Crystal & Symmetry & System & Theory & Remark & Result & lab value \\
\hline
SrO & P6$_{3}$/mmc, #194 & - & PET-OMAD-S (machine-learned potential) & without LO-TO splitting & highest-frequency Γ mode without LO–TO splitting 463 1/cm & SrO (Fm-3m): highest zone-centre phonon 224.2 cm⁻¹ (TO mode) \\
c-Zr$_{3}$N$_{4}$ & - & +1% biaxial strain in the (001) plane & PET-OMat-S (machine-learned potential) & - & lowest zone-centre optic mode frequency (negative when imaginary) 114.6 1/cm & - \\
CO$_{2}$ & Pna2$_{1}$, #33 & - & HSE & - & computed energy band gap 9.8 eV & - \\
LiCuSc2Se4 & I-42m & - & DFT-LDA & - & volume 24 Å^3/atom & - \\
SrPdH$_{4}$ & Immm, #71 & +3% shear strain between [001] and [100] & PET-OMAD-S (machine-learned potential) & without LO-TO splitting & highest-frequency Γ mode without LO–TO splitting 1920 1/cm & - \\
Pb$_{2}$AlNbO$_{6}$ & Pmm2, #25 & - & r²SCAN & - & directionally averaged hole effective mass (harmonic mean) 0.514 m_e & - \\
YAu2Ge2 & I4/mmm & at 3 GPa & r²SCAN & - & volume strain ε$_{V}$ -2.660 % & - \\
Ba2CN2Cl2 & C2/m & - & SevenNet-0+D3(BJ) (machine-learned potential) & - & volume 25 Å^3/atom & - \\